Simulation summary

MnRuSn4 in I422 by WC → density of states within about 0.4 eV of the Fermi level 0.556 states/eV per atom, spin polarisation near the Fermi level -23.25 %, largest spin moment on one atom 2.878 μB
ordered Mg0.4Cd0.2Zn0.4Te in No. 119 by GGA-PBEsol → volume 31.3 Å³/atom
NbVPt8 in Cmmm, on the lattice of NbVAu8 by r²SCAN (remark: without LO-TO splitting) → top optical phonon 197 cm-1
ordered Sr0.5Ca0.5I2 in No. 65 by GW (G0W0@r²SCAN) → computed band gap 6.17 eV
Nb2AuC in No. 166 by GGA-PBEsol → elastic constant C13 151.8 GPa, elastic constant C33 350.8 GPa, elastic constant C44 81.38 GPa, Drude plasma energy (mean over directions) 4.918 eV, Drude plasma energy (in the basal plane) 5.253 eV, Drude plasma energy (along c) 4.166 eV
Rh2CuAl3 in No. 65 by r²SCAN-L → volume 13.3 Å³/atom
Al5Si in Cmmm by GGA-PBEsol (remark: without LO-TO splitting) → top optical phonon 324 cm-1
SiGe in P-6m2 by HSE → computed band gap 0.94 eV; vs experiment: Si0.5Ge0.5 (alloy, amorphous): optical gap 1.45 eV (film, hydrogenated a-Si,Ge:H, about 50 at.% Ge, glow discharge, Tauc plot)
AuAgIn2 in No. 6 by GGA-PBEsol (remark: doubtful: it relaxed to a cell whose proportions differ from the given one's by over 8%) → Poisson's ratio (Hill average) 0.377, longitudinal speed of sound in a polycrystal 3.173 km/s, transverse speed of sound in a polycrystal 1.410 km/s, elastic Debye temperature 173.4 K
Sc3S in No. 63 by GGA-PBEsol → energy of formation -0.97 eV/atom
ordered Mg0.5Zn0.5Te in No. 115 by GGA-PBEsol → mean lattice thermal conductivity at 300 K 10.32 W/(m K), lattice thermal conductivity across the c axis at 300 K 11.09 W/(m K), lattice thermal conductivity along the c axis at 300 K 8.799 W/(m K), mean lattice thermal conductivity at 300 K with a single isotope of each element 10.68 W/(m K)
ordered NaSn0.5Ge0.5I3 in No. 146 by LDA (remark: doubtful) → mean electron mass 0.36 m_e
V4C3 in No. 65 by GGA-PBEsol → lowest optical phonon at the zone centre (negative if imaginary) 231.3 cm⁻¹, electron-phonon coupling constant λ 0.438, electrons' mean free path at 300 K 4.624 nm
GaAlSe3 in Cc by PET-MAD-S 1.6+D3(BJ) (machine-learned potential) → volume 24.7 Å³/atom
AlPGeS in No. 156 by HSE06+D3 (remark: without LO-TO splitting) → top optical phonon 459 cm-1
Ga7P6As in No. 160 by GGA-PBEsol → bulk modulus 82 GPa
MoCu3 in No. 47 by HSE (remark: doubtful) → density of states within about 0.2 eV of the Fermi level 0.392 states/eV per atom
Ti2SSeTe2 in Pm by r²SCAN+D3(BJ) → density 5.344 g/cm³, mean distance to the nearest neighbour 2.548 Å, lattice constant a 6.256 Å, lattice constant b 3.618 Å, lattice constant c 6.343 Å, β of the conventional cell 90.15 °
KAsF4 in No. 5 by r²SCAN → mean electronic relative permittivity 2.141, long-wavelength refractive index (mean over directions) 1.463
HfZrTiSe6 in P312 by LDA → volume 22.0 Å³/atom
ordered Na2AuP0.5Sb0.5 in No. 38 by GGA-PBEsol (remark: doubtful: the gap is so narrow that the bands may be inverted) → hole mass (harmonic mean over directions) 0.208 m_e
YCuMo2O8 in No. 2 by HSE → bulk modulus 91 GPa
ZrPdP in No. 189 by GGA-PBEsol → lowest optical phonon at the zone centre (negative if imaginary) 115.0 cm⁻¹, resistivity from phonons at 300 K (in the basal plane) 126.0 μΩ cm, resistivity from phonons at 300 K (along c) 84.05 μΩ cm, electron-phonon coupling constant λ 0.923, electrons' mean free path at 300 K 1.797 nm
GeP (germanium phosphide) in No. 166, lattice fixed to that of SiP by r²SCAN+D3(BJ) → mean distance to the nearest neighbour 2.298 Å, mean distance from the Ge site to its 4 nearest neighbours 2.331 Å
VMoF6 in R-3, +1.5% uniaxial strain along [11-20] by HISS (remark: without LO-TO splitting) → top optical phonon 660 cm-1
Ga3BP4 in No. 115, +2.25% (001) biaxial strain, out-of-plane dimension fixed by HSE (remark: without LO-TO splitting) → top optical phonon 637 cm-1
ZnO in P42/mnm by r²SCAN+D3(BJ) → volume 12.2 Å³/atom; vs experiment: ZnO (P63mc): volume 11.90 Å³/atom (293 K, diffraction)
TiZn2Si in P4/mmm by HSEsol → bulk modulus 134 GPa
LiBa2NS in No. 123 by LDA → volume 22.8 Å³/atom
wolframite-type GaTaO4 in P2/c, +2.4% biaxial strain in the (001) plane, other dimensions held by B3LYP (remark: without LO-TO splitting) → top optical phonon 783 cm-1
Ag3As (silver arsenide) in No. 59 by r²SCAN → lowest optical phonon at the zone centre (negative if imaginary) 37.21 cm⁻¹
RuCoNiAl3 in No. 99, -2% isotropic strain within the (001) plane by MS-B86bl → volume 12.0 Å³/atom